Simulation summary

With GFN1-xTB (tight binding), we obtain for Co4GeSi3 (R3, No. 146) (+1% equibiaxial strain in (0001)) an average volume per atom of 11.7 Å^3/atom. Calculations on GeSnO4 (Cmmm, No. 65) with PET-OMat-S (machine-learned potential) yield an average volume per atom of 11.2 Å^3/atom. With DFT-PBEsol, we obtain for NbRuO4 (Cmmm, No. 65) (uniaxial [010] strain of -2.4%) an average volume per atom of 10.9 Å^3/atom. Calculations on ZnCs2SeSO6 (R-3m, No. 166) (+0.5% equibiaxial strain in (0001)) with DFT (LDA) yield an average volume per atom of 15.8 Å^3/atom. With CHGNet 0.3.0+D3(BJ) (machine-learned potential), we obtain for MoZrO5 (Pm, No. 6) an average volume per atom of 13.9 Å^3/atom. With DFT-PBEsol, we obtain for MoRuSi (F-43m) an average volume per atom of 15.9 Å^3/atom. With PET-OMat-S (machine-learned potential), we obtain for rhombohedral Sb (R-3m) (-2% biaxial strain in the (10-10) plane) an average volume per atom of 31.3 Å^3/atom. When unstrained Sb (R-3m) is measured, the volume is 29.96 Å³/atom (4 K, diffraction). With GFN1-xTB (tight binding), we obtain for PbSi5C3Ge3 (P3m1) (+0.75% uniaxial strain along [1-100]) an average volume per atom of 17.8 Å^3/atom. With DFT-r2SCAN, we obtain for Al2Ni (P-3m1, No. 164) an average volume per atom of 13.5 Å^3/atom. With SevenNet-l3i5 (machine-learned potential), we obtain for TiSi2 (Immm, No. 71) an average volume per atom of 14.2 Å^3/atom. In the lab, TiSi2 (Fddd) shows a volume of 14.14 Å³/atom (diffraction). With DFT-r2SCAN, we obtain for RbO (Immm) an average volume per atom of 22.2 Å^3/atom. Calculations on HfZrTi2O8 (I-4m2) with SevenNet-0 (machine-learned potential) yield an average volume per atom of 12.6 Å^3/atom. Calculations on CrB-type YSi (Cmcm) (-1.2% biaxial strain in the (100) plane) with DFT-PBE yield an average volume per atom of 21.3 Å^3/atom. With SevenNet-0 (machine-learned potential), we obtain for TiSiO4 (Cmmm, No. 65) (+1.6% equibiaxial strain in (001)) an average volume per atom of 9.5 Å^3/atom. Calculations on Sn2Rb2O5 (P4/mmm, No. 123) (uniaxial [100] strain of +2.4%) with DFT-PBE yield an average volume per atom of 16.9 Å^3/atom. Calculations on antiperovskite GaCr3N (Pm-3m, No. 221) with PET-OMat-S (machine-learned potential) yield an average volume per atom of 11.2 Å^3/atom.